{"formula": "CdCsLiSe2", "sg": "I-4m2", "xc": "PET-OMat-S (machine-learned potential)", "remark": "without LO-TO splitting", "top zone-centre optical mode [cm⁻¹]": 279}
{"formula": "Y6P3TeS2", "sg": "C2/m", "case": "+2.25% shear strain between [100] and [010]", "xc": "PET-OMAD-S (machine-learned potential)", "remark": "without LO-TO splitting", "top zone-centre optical mode [cm⁻¹]": 357}
{"formula": "CuAl2-type NiTa2", "case": "under biaxial strain of -1% in the (100) plane", "xc": "EAM (force field)", "remark": "without LO-TO splitting", "top zone-centre optical mode [cm⁻¹]": 310}
{"formula": "Ca2ZnAl6", "sg": "C2/m", "xc": "PBEsol", "remark": "without LO-TO splitting", "top zone-centre optical mode [cm⁻¹]": 346}
{"formula": "Rb2AuBr", "sg": "R3m", "xc": "PET-OMat-S (machine-learned potential)", "remark": "without LO-TO splitting", "top zone-centre optical mode [cm⁻¹]": 93}
{"formula": "Li3O4V", "sg": "I-42m", "xc": "PBEsol", "remark": "without LO-TO splitting", "top zone-centre optical mode [cm⁻¹]": 825, "expt.": "Li3O4V (Pmn21): highest zone-centre phonon = 884 cm⁻¹ (powder, infrared absorption)"}
{"formula": "L12 Pt3In", "sg": "Pm-3m", "case": "+3.6% uniaxial strain along [001], other dimensions held", "xc": "PBEsol", "remark": "without LO-TO splitting", "top zone-centre optical mode [cm⁻¹]": 172}
{"formula": "CrMo3Ru2", "sg": "R-3m", "case": "+2.4% (11-20) biaxial strain, out-of-plane dimension fixed", "xc": "PBEsol", "remark": "without LO-TO splitting", "top zone-centre optical mode [cm⁻¹]": 364}
{"formula": "AlB2-type B2Zr", "xc": "LDA", "remark": "without LO-TO splitting", "top zone-centre optical mode [cm⁻¹]": 799}
{"formula": "PtSSe", "sg": "Pmn21", "xc": "r2SCAN+rVV10", "remark": "without LO-TO splitting", "top zone-centre optical mode [cm⁻¹]": 328}
{"formula": "Al2Fe3Sn", "sg": "P-3m1", "xc": "r²SCAN", "remark": "doubtful; without LO-TO splitting", "top zone-centre optical mode [cm⁻¹]": 303}
{"formula": "Nb", "sg": "Fddd", "xc": "HSE06", "remark": "without LO-TO splitting", "top zone-centre optical mode [cm⁻¹]": 224}